DFT results

crystal & space group & case & theory & remark & result & measured \\
\hline
CrTaO4 & Cmmm & - & HSE06 & doubtful: the step to a band edge, which was taken from another method's bands, may not hold here & theoretical energy band gap 2.27 eV & CrTaO4 (alloy, P42/mnm): band gap 2.82 eV (UV-vis diffuse reflectance) \\
zinc-blende GaAs & F-43m & -3% uniaxial strain along [001] & PBE & - & total energy per atom referenced to zero strain 4.893 meV atom⁻¹; axial stress under uniaxial loading (tensile positive) -2.103 GPa & - \\
hexagonal In2CdSiO6 & P-6m2, #187 & - & PBE+D3(BJ) & - & formation enthalpy -1.55 eV per atom & - \\
tetragonal MoWO6 & P4/mmm, #123 & - & PBE & doubtful: the gap is so narrow that the bands may be inverted & electron band mass 0.22 m_0 & - \\